r2SCAN gives antifluorite Li₂Te (space group Fm3̄m) (at 6 GPa) a calculated band gap of 2.71 eV.
HSEsol gives MnPtF6 (space group R-3) (remark: not the ground state) a calculated band gap of 2.12 eV.
r2SCAN gives Rb4VS4 (space group P-43m) (+2% biaxial strain in the (110) plane) a calculated band gap of 0.00 eV.
PBE gives MgB₂TiO₆ (space group R3̄) (+1.6% biaxial strain in the (11-20) plane, other dimensions held) a calculated band gap of 2.75 eV.
LDA gives Co₃SeSi₂S (space group R3m) a calculated band gap of 0.00 eV.
GW (G0W0@PBE) gives β-BeO a calculated band gap of 9.95 eV. Experimentally, BeO (wurtzite, P63mc) has a band gap of 10.6 eV.
LDA gives CdS (space group P63mc) (+1% biaxial strain in the (10-10) plane) a calculated band gap of 0.82 eV. Measurements on unstrained CdS (F-43m) find a band gap of 2.5 eV.
HSE06@PBE predicts that a sheet of CaSn₃O₄ has a calculated band gap of 2.68 eV.
PBEsol predicts that In₂AlAs₃ (space group P3̄m1) has a calculated band gap of 0.00 eV.
PBE predicts that Sc₂GaN₃ (space group C2/m) has a calculated band gap of 0.99 eV.
HSE03 gives Pb₂HfTiO₆ (space group Amm2) a calculated band gap of 3.62 eV.
HSE06@PBE gives ordered Ga₀.₅Al₀.₅N (space group P3m1) a calculated band gap of 3.88 eV.
HSE06@PBE predicts that epsilon-Bi2O3 (space group Pccn) (+1% biaxial strain in the (100) plane) has a calculated band gap of 3.36 eV. In the lab, unstrained Bi2O3 (δ) shows a band gap of 2.75 eV (indirect).
HSE06 gives 4H-ZnS (space group P63mc) a calculated band gap of 3.52 eV. Measurements on it find a band gap of 3.85 eV (4H).
r2SCAN predicts that Y₃GaAlN₅ (space group Cm) has a calculated band gap of 1.43 eV.
PBE predicts that ordered Si₀.₅Ge₀.₅ (space group Amm2) has a calculated band gap of 0.33 eV. As measured, Si0.5Ge0.5 (alloy, amorphous) has an optical gap of 1.45 eV (film, hydrogenated a-Si,Ge:H, about 50 at.% Ge, glow discharge, Tauc plot).
PBEsol predicts that Pb₂Si₃C₅ (space group Cm) (on the lattice of Sn2Si3C5) has a calculated band gap of 0.86 eV.
LDA predicts that LiAgCuS₂ (space group C2/m) (on the lattice of LiAgCuSe2) has a calculated band gap of 0.00 eV.
HSE06@PBE gives GeBi₂Sb₂Te₇ (space group P3m1) (+3% biaxial strain in the (0001) plane) (remark: doubtful: the step to a band edge, which was taken from another method's bands, may not hold here) a calculated band gap of 0.30 eV.
LDA gives Al₇Ga₂P₃As₆ (space group Cm) (-4.5% uniaxial strain along [100]) a calculated band gap of 0.76 eV.
PBE gives Pb₂InNbO₆ (space group Amm2) a calculated band gap of 2.79 eV.
revPBE predicts that Rb₂Mg₈YLuSb₈ (space group C2/m) has a calculated band gap of 0.31 eV.
HSE06@PBE gives vacancy-ordered double perovskite Cs₂TeCl₆ a calculated band gap of 3.46 eV. Experimentally, it has an optical gap of 2.51 eV (powder, optical absorption edge).
GLLB-SC gives ordered PtS₁.₅Se₀.₅ (space group P3m1) (at 1 GPa) a calculated band gap of 0.30 eV.
TPSS predicts that PdNiP (space group P-62m) has a calculated band gap of 0.00 eV.
LDA gives CuSnO2 (space group P4mm) (+4.5% uniaxial strain along [001], other dimensions held) a calculated band gap of 0.00 eV.
PBEsol predicts that PdSe2 (space group P63/mmc) (at 3 GPa) has a calculated band gap of 0.00 eV. As measured, PdSe2 (Pbca) at ambient pressure has a band gap of 0.4 eV (thermal gap).
PBEsol predicts that Ti₂CoNi₃Si₆ (space group Amm2) (+3% uniaxial strain along [001], other dimensions held) has a calculated band gap of 0.00 eV.
r2SCAN predicts that MoSSe (space group P3m1) (+0.75% biaxial strain in the (0001) plane) has a calculated band gap of 0.52 eV. In experiments on MoSSe (P3m1), the optical gap is 1.78 eV (film, 1 layer, 0 K, photoluminescence of the neutral exciton).
LAK gives Mn₅B₂Si (space group I4/mcm) a calculated band gap of 0.00 eV. Experimentally, it has a band gap of 0 eV (metallic, no gap).
r²SCANh gives WO₃ (space group Cmcm) a calculated band gap of 1.78 eV. Experiment gives WO3 (P21/c) a band gap of 2.6 eV (bulk).
PBEsol gives ordered Ge₀.₉Si₀.₁ (space group I4̄m2) (+2.4% shear strain between [001] and [100]) a calculated band gap of 0.00 eV.